DFT results

Calculations on SnGeSi4 in I-4m2 with PET-OMat-S (machine-learned potential) yield a lowest zone-center optical phonon frequency (negative if imaginary) of 81.38 cm^-1.

With GLLB-SC, we obtain for B3P2Sb in Imm2 (at 4 gigapascals) a calculated bandgap energy of 0.84 eV.

With r²SCAN, we obtain for Cu2Pt in I4/mmm a ρ_calc of 13.99 g/cc, an average nearest-neighbor distance ⟨d_NN⟩ of 2.516 angstrom, a lattice parameter a of 2.798 angstrom, a lattice parameter c of 9.774 angstrom and a Pt-site bond length averaged over the 14 nearest neighbours of 2.746 angstrom.

With r²SCAN, we obtain for AlN in F-43m (ε_[001] = +1.5%, uniaxial) a volume of 10.5 Å3/atom. In the lab, unstrained AlN (P63mc) shows a volume of 10.43 Å³/atom (diffraction).

With r²SCAN, we obtain for Ti3MoC4 in R-3m a N(E) within ~0.2 eV of E_F of 0.262 states/eV per atom.

With GGA-PBEsol, we obtain for Mo4IrPt3 in Amm2 a K_0 of 314 GPa.

Calculations on Ta3Pd in Pm-3n with LDA yield a calculated bandgap energy of 0.00 eV.

With PET-OMat-S (machine-learned potential), we obtain for NbFePt2 in P4/mmm a second-order elastic constant C44 of 125.0 GPa, a Poisson's ratio from the Hill-averaged bulk and shear moduli of 0.218, a longitudinal wave speed c_L in a polycrystal of 4.501 km s⁻¹, a transverse acoustic velocity v_T in polycrystalline form of 2.703 km s⁻¹ and a θ_D from the mean sound velocity of 362.2 K.

With SCAN, we obtain for A15 GaV3 a volume of 13.4 Å3/atom.

Calculations on ordered PtSe1.5Te0.5 in P3m1 (ε_[1-100] = +1%, uniaxial) with r2SCAN+rVV10 yield a calculated bandgap energy of 0.00 eV.

Calculations on CaBa2Se3 in P-3m1 (cell parameters taken from Ba2CaTe3) with WC yield a calculated bandgap energy of 1.90 eV.

Calculations on Nb8AlGaGe2 in P422 with r²SCAN yield a calculated bandgap energy of 0.00 eV.

Calculations on Ti2NbCN2 in Imm2 with GGA-PBEsol yield a ρ(300 K) of 17.2 μΩ-cm.

Calculations on ordered BeCd0.5Zn1.5Te3 in P3m1 with r²SCAN yield a hole effective mass (harmonic mean over directions) of 0.382 m0.

With SG4, we obtain for ordered Ga0.4Al0.6P in R3m a volume of 20.2 Å3/atom.

Calculations on TiPd2 in I4/mmm (+3% uniaxial strain along [100], other dimensions held) with LAK yield a N(E) within ~0.2 eV of E_F of 0.607 states/eV per atom, a mean Fermi velocity ⟨v_F⟩ of 3.182 10⁵ m/s, an energy difference ΔE with respect to the unstrained lattice of 6.409 meV atom⁻¹ and an applied uniaxial stress (σ > 0 for tension) of 4.486 GPa.

With GGA-PBEsol, we obtain for GeO2 in Pa-3 a lowest zone-center optical phonon frequency (negative if imaginary) of 176.0 cm^-1.

Calculations on CuYSe2 in P3m1 with LDA yield an enthalpy of formation of -1.24 eV/atom.

With r2SCAN+D3(BJ), we obtain for BiRhI6 in C2 (-1.5% uniaxial strain along [100]) a lowest zone-center optical phonon frequency (negative if imaginary) of 19.81 cm^-1.

Calculations on ordered Sn0.5Ge0.25Si0.25 in P-4m2 (-1.5% biaxial strain parallel to (001), zero out-of-plane strain) with r²SCAN yield an energy difference ΔE with respect to the unstrained lattice of 5.911 meV atom⁻¹ and a direction-averaged in-plane stress σ_ip (positive for tension) of -2.217 GPa.

With GGA-PBEsol, we obtain for ordered Zn1.5Cd0.5GaPN4 in P1 a hole effective mass (harmonic mean over directions) of 1.046 m0, a Hill-averaged shear modulus G_H of 92.63 GPa, a Young's modulus E in the Hill approximation of 238.1 GPa, a Poisson's ratio from the Hill-averaged bulk and shear moduli of 0.285 and a longitudinal wave speed c_L in a polycrystal of 7.240 km s⁻¹.

Calculations on Cu4Si in I4/m (+0.75% uniaxial strain along [001]) with r²SCAN yield an average lateral strain of -0.278 %.

With PET-OMAD-S (machine-learned potential), we obtain for Ga3AlB3N7 in R3m a K_0 of 233 GPa.

With LDA, we obtain for ordered Mg0.25Hg0.75S0.75Te0.25 in Pmn2_1 (remark: doubtful: it includes the strain energy of another functional's geometry) an enthalpy of formation of -0.50 eV/atom.